IrCa8 in No. 225; SG4; arithmetic mean of the Voigt and Reuss shear moduli 9.12 GPa; Young's modulus (Voigt–Reuss–Hill average) 23.64 GPa; c11 26.80 GPa; c12 15.52 GPa; c44 12.59 GPa; Poisson's ratio ν_H in the Hill approximation 0.296
In2Fe3Ti in No. 123; r2SCAN-L (remark: doubtful); magnetization M 0.79 Bohr magnetons per atom
Sc6AsN5 in No. 157, +1% biaxial strain in the (0001) plane; SOGGA; cell volume per atom 15.3 Å³ per atom
CrLaO4 in No. 88; DFT (PBEsol); cell volume per atom 13.1 Å³ per atom
Sc4GeTe3 in No. 221; DFT (r2SCAN); Poisson's ratio ν_H in the Hill approximation 0.251; v_L (polycrystal) 4.895 km/s; transverse acoustic velocity v_T in polycrystalline form 2.823 km/s; θ_D from elastic constants 321.7 K
Ga2CS in I-42d, on the lattice of Al2CS; TASK; calculated E_g 2.59 eV
HfTi3Si4 in Pmmm, -3% uniaxial strain along [100], other dimensions held; DFT (r2SCAN); calculated E_g 0.00 eV
Ga2AuCoLa in No. 129; r2SCAN+rVV10; mean density of states in a window of roughly ±0.2 eV centred on E_F 0.806 states/eV per atom
Co5Al4 in No. 139; hybrid DFT (HSE06); magnetization M 0.86 Bohr magnetons per atom
Zn3Hg2Mg2S7 in No. 8; MACE-MPA-0 (machine-learned potential); formation enthalpy -0.78 eV/atom
A15 Nb3Sn in Pm-3n, -2% biaxial strain in the (110) plane; hybrid DFT (HSE06); cell volume per atom 18.2 Å³ per atom; vs lab value: unstrained Nb3Sn (Pm-3n): volume = 18.49 Å³/atom (diffraction)
C4H7BrINS2 in Cc; HSE06+D3; cell volume per atom 14.6 Å³ per atom; vs lab value: volume = 14.56 Å³/atom (293 K, diffraction)
YLaGeN2O2 in No. 156; DFT (PBEsol); formation enthalpy -1.77 eV/atom
Zn3Pt3Sc2Zr in No. 38; DFT (PBEsol); calculated E_g 0.00 eV
ordered SnSe0.5Te0.5, isolated sheet; DFT (PBEsol); calculated smallest direct gap 0.552 eV
Ti2Al2O7 in No. 15; hybrid DFT (HSE06); calculated smallest direct gap 5.439 eV
Pb2Sn2HgS5 in R3m; MACE-MPA-0 (machine-learned potential); cell volume per atom 25.2 Å³ per atom
Pt2Nb in No. 227; DFT (r2SCAN); mean density of states in a window of roughly ±0.2 eV centred on E_F 1.153 states/eV per atom; arithmetic mean of the Voigt and Reuss shear moduli 121.7 GPa; Young's modulus (Voigt–Reuss–Hill average) 315.6 GPa; c11 373.6 GPa; c12 201.7 GPa; c44 153.6 GPa
monoclinic benzene (C6H6) in P21/c, at 2 GPa; HSE06+D3; unit-cell parameter a 5.346 Å; lattice parameter b 5.307 Å; length of lattice vector c 7.432 Å; calculated density 1.308 g/cm^3; average nearest-neighbor distance 1.081 Å; minimum first-shell coordination distance d_min of C 1.081 Å
Ti2CaO4 in No. 63, +1% biaxial strain in the (001) plane; PBEsol+DMFT; largest persistent d-electron local moment in the paramagnet 0.239 Bohr magnetons; highest instantaneous on-site magnetic moment of the d electrons 1.333 Bohr magnetons; quasiparticle mass enhancement factor m*/m_b 1.454
NbTlF8 in No. 38; QSGW; calculated smallest direct gap 7.202 eV
Bi4Pt4Zr2Hf in No. 5; hybrid DFT (HSE06) (remark: doubtful: it includes the strain energy of another functional's geometry); E − E(I-42m ordering) 3.005 meV atom⁻¹
Cu5AgW2Ti2 in No. 99; BLYP (remark: doubtful: it includes the strain energy of another functional's geometry); formation enthalpy 0.12 eV/atom
TlSrBa2O in No. 123; MACE-MPA-0 (machine-learned potential); formation enthalpy -1.26 eV/atom
Ni4PtCoFe6 in No. 38; DFT (r2SCAN); cell volume per atom 11.8 Å³ per atom
ordered FrNa0.5Li0.5S in No. 115; DFT (r2SCAN); harmonic mean of the directional hole effective masses 1.394 m₀
C4H5NO3 in No. 19, at 1 GPa; HSE06+D3; unit-cell parameter a 5.315 Å; lattice parameter b 7.037 Å; length of lattice vector c 12.05 Å; calculated density 1.696 g/cm^3; average nearest-neighbor distance 1.135 Å; minimum first-shell coordination distance d_min of H 1.004 Å; vs lab value: C4H5NO3 (P212121): a = 5.427, b = 7.242, c = 12.445 Å (133 K, diffraction, on the paper's own axes)
ordered AuAl0.5Ga0.5Se2 in No. 82; DFT (PBEsol); formation enthalpy -0.36 eV/atom
SiGe in P-4m2; hybrid DFT (HSE06); calculated E_g 0.97 eV; vs lab value: Si0.5Ge0.5 (alloy, amorphous): optical gap = 1.45 eV (film, hydrogenated a-Si,Ge:H, about 50 at.% Ge, glow discharge, Tauc plot)
tetragonal scheelite VBiO4 in No. 88; hybrid DFT (HSE06); onset energy of strong light absorption (abs. coeff. 10/μm) 3.367 eV; power reflection coefficient at 589 nm 19.72 %; RI at 589 nm 2.598; absorption index k at 589 nm 0.000; RI at 193 nm 2.627; absorption index k at 193 nm 1.320; vs lab value: VBiO4 (phase not stated): refractive index = 2.45 (at 670 nm, mean index)
Ca4Zn2N2BiSb in No. 123, +3% shear strain between [001] and [110]; DFT (r2SCAN); average nearest-neighbor distance 2.451 Å; minimum first-shell coordination distance d_min of Bi 3.205 Å; longest Bi–neighbour distance in the first coordination sphere 3.557 Å
FeNi3 in No. 139; DFT (PBEsol); magnetization M 1.13 Bohr magnetons per atom; vs lab value: FeNi3 (Cu3Au type, Pm-3m): saturation moment per atom = 1.2 μB (ordered, approximate)